Simulation summary

MgZn3SnO6 (R3m), +1% uniaxial strain along [1-100]; SevenNet-l3i5 (machine-learned potential); cell volume per atom: 12 Å3/atom
NiPtMo (Imm2), -2% uniaxial strain along [001]; SevenNet-0 (machine-learned potential); cell volume per atom: 14 Å3/atom
FeLaSi (P4/nmm), -0.5% uniaxial strain along [110]; r²SCAN; cell volume per atom: 20 Å3/atom
GeSi3 (R3m), -1.5% biaxial strain in the (0001) plane; PET-OMat-S (machine-learned potential); cell volume per atom: 21 Å3/atom
Ga5AlAs6 (C222), -2% biaxial strain in the (001) plane; GFN1-xTB (tight binding); cell volume per atom: 23 Å3/atom
InSb; SevenNet-0 (machine-learned potential); cell volume per atom: 37 Å3/atom [experimental value: volume = 33.98 Å³/atom (diffraction)]
InN; PW91; cell volume per atom: 16 Å3/atom [experimental value: volume = 15.39 Å³/atom (diffraction)]
WHf2SiO8 (P3m1), at 4 GPa; MACE-MPA-0 (machine-learned potential); cell volume per atom: 25 Å3/atom
LiHTa2O6 (R3), at 1.5 GPa; MACE-MPA-0+D3(BJ) (machine-learned potential); cell volume per atom: 10 Å3/atom
SiO2 (Ima2), +0.75% biaxial strain in the (100) plane; r²SCAN; cell volume per atom: 18 Å3/atom [experimental value: unstrained SiO2 (P3221): volume = 12.56 Å³/atom (298 K, diffraction)]
Fe (I4/mmm), -2.4% biaxial strain in the (110) plane; PET-OMat-S (machine-learned potential); cell volume per atom: 10 Å3/atom [experimental value: unstrained Fe (Im-3m): volume = 11.76 Å³/atom (298 K, diffraction)]
InP (R-3m); r²SCAN; cell volume per atom: 26 Å3/atom [experimental value: InP (F-43m): volume = 25.27 Å³/atom (diffraction)]
Ga4Cr (Immm); MACE-MPA-0 (machine-learned potential) (remark: not the ground state); cell volume per atom: 18 Å3/atom
wurtzite GaN (P63mc), +3% biaxial strain in the (11-20) plane; PBE+D3(BJ); cell volume per atom: 12 Å3/atom [experimental value: unstrained GaN (P63mc): volume = 11.52 Å³/atom (diffraction)]
Be3HgCdSe5 (Imm2), -2.4% uniaxial strain along [100]; MACE-MPA-0+D3(BJ) (machine-learned potential); cell volume per atom: 21 Å3/atom
TaP (P-6m2); MS2; cell volume per atom: 16 Å3/atom
B2 AlPt; optB88-vdW; cell volume per atom: 15 Å3/atom
AlAg3 (Fm-3m); EAM (force field); cell volume per atom: 18 Å3/atom
NbTaN2 (P-6); PBE; cell volume per atom: 12 Å3/atom
PtNi5 (P2/m); MACE-MPA-0 (machine-learned potential); cell volume per atom: 12 Å3/atom
Ni; revTPSS; cell volume per atom: 10 Å3/atom [experimental value: volume = 10.94 Å³/atom (diffraction)]
SnSi4C2Ge3 (Cm), +2% uniaxial strain along [001]; GFN1-xTB (tight binding); cell volume per atom: 18 Å3/atom
V2TaNbO8 (C2/m), +1.5% biaxial strain in the (100) plane; PET-OMat-S (machine-learned potential); cell volume per atom: 12 Å3/atom
AlCd3Ni3As (Pmm2); PBEsol; cell volume per atom: 15 Å3/atom
PtCoW2 (Pmm2); PBEsol; cell volume per atom: 14 Å3/atom
PdNi5Ge2Si (Amm2), at 3 GPa; PBEsol; cell volume per atom: 12 Å3/atom
Mo2WHfN4 (P2/m); revPBE; cell volume per atom: 11 Å3/atom
Al2GaIn2P5 (R3m), +2.4% uniaxial strain along [1-100]; SevenNet-l3i5 (machine-learned potential); cell volume per atom: 23 Å3/atom
W2SSe3 (P-6m2), -2% uniaxial strain along [11-20]; LDA; cell volume per atom: 19 Å3/atom
TiZrN2 (P-6m2), +1.5% biaxial strain in the (0001) plane; PET-MAD-S 1.6 (machine-learned potential); cell volume per atom: 11 Å3/atom
Fe2BSb (P21), +2.25% biaxial strain in the (001) plane; PBE; cell volume per atom: 14 Å3/atom
PbSi3Ge4 (Amm2); PBE; cell volume per atom: 24 Å3/atom